* barium palladium sulfide BaPd₂S₄ [P2₁/m, #11]: DFT (r2SCAN) V/N 22.5 Å3/atom
* BaMoAs₂O₈ [C2/m, #12]: the spin-polarised Bethe-Salpeter equation (on G0W0's levels from HSE06) lowest d-d exciton energy (BSE) 0.15 eV
* LaAg2Bi2 [Cmcm]: hybrid DFT (HSE06) theoretical electronic band gap 0.00 eV
* Li2O [Pnma]: hybrid DFT (HSE06) frequency of the most intense IR-active phonon with the HSE06 hybrid functional 296 cm⁻¹, IR intensity of the strongest mode (HSE06) 371 km/mol per formula unit, summed intensity of all IR-active modes per unit volume with the HSE06 hybrid functional 64.66 km/mol per Å³, fraction of the total IR intensity in the strongest line (HSE06) 25 %, frequency of the highest optical mode at Γ calculated with the HSE06 hybrid functional, neglecting LO–TO splitting 688 cm⁻¹; vs expt.: Li2O (antifluorite, Fm-3m): highest zone-centre phonon = 520 cm⁻¹ (powder, Raman spectroscopy)
* (112̄0) intermetallic Ti₂IrGa₃ surface [P6₃/mmc, #194], slab: large: DFT (r2SCAN) E_ads of OH (r2SCAN) -1.65 eV
* AlLuO₃ perovskite: hybrid DFT (HSE06) theoretical electronic band gap 7.78 eV
* TiNaSi₂O₆ [C2/c, #15]: DFT (r2SCAN) K0 113 GPa; vs expt.: bulk modulus = 115.9 GPa (single crystal, high-pressure single-crystal X-ray diffraction)
* (110) Gd₂CN₃I surface [Cmmm, #65]: DFT (r2SCAN) surface energy σ 0.70 J/m²
* intermetallic Sm₃Cu₆Sn₅ [Immm, #71]: DFT (r2SCAN) V/N 19.7 Å3/atom
* ordered Mg₀.₂Hg₀.₈Te [I4̄m2, #119], nitrogen interstitial defect: r²SCAN+rVV10 binding energy of a single interstitial N atom -2.51 eV, ΔV on adding one N atom 3.1 Å3, change in total cell magnetisation on addition of one nitrogen atom 1 μB
* LuNi2Si2 [I4/mmm]: DFT (r2SCAN) formation energy from the elements -0.84 eV atom⁻¹
* cesium calcium fluoride Cs₂CaF₄ [I4/mmm, #139]: r²SCAN+rVV10 shear modulus G 17 GPa, elastic modulus (E) 44 GPa
* tetragonal TiZn₂O₄: derived from a search for surface states (r²SCAN) (remark: may differ on a face or cut of like energy) surface band gap as a percentage of the bulk gap at the semi-local level 90 %
* tin telluride Sn₃Te₄ [R3̄m, #166]: DFT (r2SCAN) net spin moment 0.00 μ_B/atom
* sodium neodymium palladium oxide NaNdPdO₃ [C2/m, #12]: DFT (r2SCAN) V/N 13.8 Å3/atom
* Pd3Se4 [Fd-3m]: r²SCAN+rVV10 (remark: with most of the surface rearranged) elongation of the crystal's equilibrium form 1, equilibrium morphology flatness 1, dominant facet family's share of the equilibrium crystal shape (ECS) area 71 %, average surface energy of the equilibrium crystal shape 0.698 J/m², E_form (5 nm NP) -0.203 eV atom⁻¹, Wadell sphericity of the Wulff polyhedron 0.93
* damiaoite (In₂Pt), (110) slab: r²SCAN+rVV10 WF 4.50 eV
* molybdenum nitride Mo₃N₂ [R3̄m, #166], neutral missing nitrogen atom: DFT (r2SCAN) total magnetic moment change ΔM upon vacancy formation 0.00 μB
* BaLi₂SiS₄ [I4̄2m, #121]: G0W0 from r²SCAN (with r²SCAN's spin-orbit coupling added) theoretical lowest direct G₀W₀ quasiparticle gap including SOC 4.65 eV, theoretical energy of the minimum direct gap above Eg in G₀W₀ with SO coupling 0.00 eV
* TbAg4Cd [F-43m]: DFT (r2SCAN) formation energy from the elements -0.22 eV atom⁻¹
* (010) LuYO₄ surface [Cm, #8]: DFT (r2SCAN) (remark: with the H2O split) H₂O adsorption energy at a metal or metalloid cation site -1.93 eV, ΔΔE_ads(H₂O − NH₃) at a metal/metalloid ion site -0.61 eV
* RuMgLaBaO₆ [I4̄, #82]: DFT (r2SCAN) formation energy from the elements -2.65 eV atom⁻¹
* intermetallic TiTa₂W₂Cu₂ [I4/mmm, #139]: DFT (r2SCAN) K0 193 GPa
* Ti4PdZn [P4/mmm]: r²SCAN+rVV10 K0 138 GPa
* nickel indium phosphide Ni₂₁In₂P₆ [Fm3̄m, #225]: DFT (r2SCAN) formation energy from the elements -0.41 eV atom⁻¹
* scandium osmium oxide Sc₃OsO [Cmcm, #63]: DFT (r2SCAN) V/N 16.0 Å3/atom
* TaW7 [Im-3m], interstitial Be: DFT (r2SCAN) binding energy of a single interstitial Be atom -4.02 eV, ΔV on adding one Be atom 11.8 Å3, change in total cell magnetisation on addition of one beryllium atom 0.00 μB
* InSn2Ge4Te8 [P-1]: r²SCAN+rVV10 IP of the freestanding monolayer 4.88 eV, vacuum level offset ΔE_vac between the two sides of an isolated layer 0.00 eV, theoretical band gap increase from bulk to freestanding monolayer 0.00 eV, net sheet magnetisation of a free-standing layer 0 μB per nm², energy cost of exfoliation per unit area (ΔE_exf) 20.7 meV Å⁻²
* InIrO4 [P2/c], (010) surface: r²SCAN+rVV10 WF 5.43 eV
* potassium silver magnesium fluoride K₂₄Ag₇MgF₄₈ [P1̄, #2]: hybrid DFT (HSE06) theoretical electronic band gap 0.00 eV
* barium manganese oxide BaMn₈O₁₆ [P2/c, #13]: r²SCAN+U formation energy from the elements -2.06 eV atom⁻¹
* platinum germanide Pt₂Ge [I4/mmm, #139], (111) slab: DFT (r2SCAN) surface energy σ 1.36 J/m²